Calculated properties

When InCr3O4Cl4 in Pmm2 is calculated with LDA+U (remark: doubtful), the mean electron mass is 1.43 m_e.
We ran rev-vdW-DF2 on an isolated sheet of copper aluminum diselenide in Amm2 (2 layers) and found that its work function is 4.67 eV.
We ran HSE06@PBE on a (0001)-oriented slab of silica (about 9 Å thick) and found that its calculated band gap is 5.64 eV.
We ran PET-OMAD-S (machine-learned potential) on defect chalcopyrite zinc gallium telluride and found that its volume is 29.5 Å³/atom.
We ran GGA-PBEsol on a Va_Co^0 center in SrCo2As2 in I4/mmm (25-atom cell) and found that its density of states within about 0.4 eV of the Fermi level is 0.733 states/eV per atom, its spin polarisation near the Fermi level is 9.38 %, its net spin moment of the cell is 3.34 μB and its largest spin moment on one atom is 0.576 μB.
When ZrWTe8 in P422 is calculated with GGA-PBE, the lattice constant a is 6.607 Å, the lattice constant c is 7.029 Å, the density is 7.013 g/cm³, the mean distance to the nearest neighbour is 2.874 Å and the shortest distance between two atoms is 2.862 Å.
Measurements on NbNO (P21/c) find a band gap of 2.3 eV (film, 40 nm, (100) face, absorption edge from transmittance and reflectance). When the (1 0 0) surface of NbNO in I4_1md (5.9 Å film) is calculated with HSE06@PBE, the calculated smallest direct gap is 2.672 eV.
When TaNbWSe5S in Cm is calculated with PBE+D3(BJ) (remark: doubtful: the average over energy may be far from the value at the Fermi level itself, and can even change the other way), the density of states within about 0.4 eV of the Fermi level is 0.383 states/eV per atom.